Calculated properties

Pb3Se2Te (P2/m) by mBEEF (remark: doubtful: it includes the strain energy of another functional's geometry) => ΔH_f -0.48 eV atom⁻¹
Ag3PTe4 (Pmn2_1) by GGA-PBEsol => ΔH_f 0.09 eV atom⁻¹
Ni3B (I-42m) by GGA-PBEsol => ΔH_f -0.26 eV atom⁻¹; vs experimental value: Ni3B (orthorhombic, Pnma): formation enthalpy -88.9 kJ/mol (298 K)
SrCaIr3Rh (R3m) by OFR2 => ΔH_f -0.36 eV atom⁻¹
GaSc6N7 (I4/mmm) by PET-OMat-S (machine-learned potential) => ΔH_f -1.67 eV atom⁻¹
smirnite (Bi2TeO5) by optPBE-vdW (remark: doubtful: it includes the strain energy of another functional's geometry) => ΔH_f -1.36 eV atom⁻¹
ordered Ba2Zn0.5Hg0.5As0.5P1.5 (P1) by r2SCAN meta-GGA (remark: doubtful: it includes the strain energy of another functional's geometry) => ΔH_f -1.04 eV atom⁻¹
NbTiSr2B8 (Immm) by AM05 (remark: doubtful: it includes the strain energy of another functional's geometry) => ΔH_f -0.44 eV atom⁻¹
CoPd3Se6 (R-3) by r²SCAN+rVV10 => ΔH_f -0.31 eV atom⁻¹
Co6ScGe4Si2 (P6/mmm) by HSE06 hybrid DFT (remark: doubtful: it includes the strain energy of another functional's geometry) => ΔH_f -0.21 eV atom⁻¹
Au2Al (Cmc21) by HSE06 hybrid DFT (remark: doubtful: it includes the strain energy of another functional's geometry) => ΔH_f -0.34 eV atom⁻¹; vs experimental value: Au2Al (γ): formation enthalpy -104.7 kJ/mol
Ti4Cu2O (Fd-3m) by DFT-LDA (remark: doubtful: it includes the strain energy of another functional's geometry) => ΔH_f -1.04 eV atom⁻¹
Na3Ba3Sb2Bi (P-62m) by PET-OMAD-S+D3(BJ) (machine-learned potential) => ΔH_f -0.87 eV atom⁻¹
Rb3Lu2ScPo6 (C2/m) by HSE06 hybrid DFT => ΔH_f -1.26 eV atom⁻¹
BiAuCa2 (Fm-3m) by LAK (remark: doubtful: it includes the strain energy of another functional's geometry) => ΔH_f -0.84 eV atom⁻¹
SnPd4Mg5 (P4/mmm) by HSE06 hybrid DFT (remark: doubtful: it includes the strain energy of another functional's geometry) => ΔH_f -0.73 eV atom⁻¹
Al3Ga2InP6 (C2) by DFT-LDA (remark: doubtful: it includes the strain energy of another functional's geometry) => ΔH_f -0.49 eV atom⁻¹
Mo8Ti (I4/mmm) by vdW-DF3-opt1 (remark: doubtful: it includes the strain energy of another functional's geometry) => ΔH_f -0.09 eV atom⁻¹
Al2O3 (P2_1/c) by MACE-MPA-0 (machine-learned potential) => ΔH_f -3.10 eV atom⁻¹; vs experimental value: Al2O3 (R-3c): formation enthalpy -1675 kJ/mol (298.15 K)
CoMg2Li9O3 (P-3m1) by r2SCAN meta-GGA => ΔH_f -0.72 eV atom⁻¹
ordered Al0.5In0.375Ga0.125N (Cm) by r2SCAN meta-GGA => ΔH_f -0.87 eV atom⁻¹
La8As3PSe4 (C2) by GGA-PBEsol => ΔH_f -1.84 eV atom⁻¹
ZrMo3C2N2 (C2/m) by OFR2 (remark: doubtful: it includes the strain energy of another functional's geometry) => ΔH_f -0.55 eV atom⁻¹
Pd9TaSb2 (P4/mmm) by HSE06 hybrid DFT => ΔH_f -0.57 eV atom⁻¹
Hf2FeCu (Fm-3m) by GGA-PBEsol => ΔH_f -0.21 eV atom⁻¹
Rh2MoTi3 (P-3m1) by r2SCAN meta-GGA => ΔH_f -0.70 eV atom⁻¹
Zr4SnSe10 (C2/m), sheet, 1 layer by r²SCAN+rVV10 (remark: doubtful: it includes the strain energy of another functional's geometry) => ΔH_f -1.25 eV atom⁻¹
BiSb3Te6 (Pm) by rev-vdW-DF2 => ΔH_f -0.14 eV atom⁻¹
Bi2Sb4SeTe8 (Cm) by rev-vdW-DF2 => ΔH_f -0.17 eV atom⁻¹
Pt2FeW (P4/mmm) by HSE06 hybrid DFT (remark: doubtful: it includes the strain energy of another functional's geometry) => ΔH_f -0.40 eV atom⁻¹
Hg3Se2Te (Cc) by GGA-PBEsol => ΔH_f -0.18 eV atom⁻¹
Tl2BeGeTe4 (I-42m) by r²SCAN+SOC (remark: doubtful: it includes the strain energy of another functional's geometry) => ΔH_f -0.25 eV atom⁻¹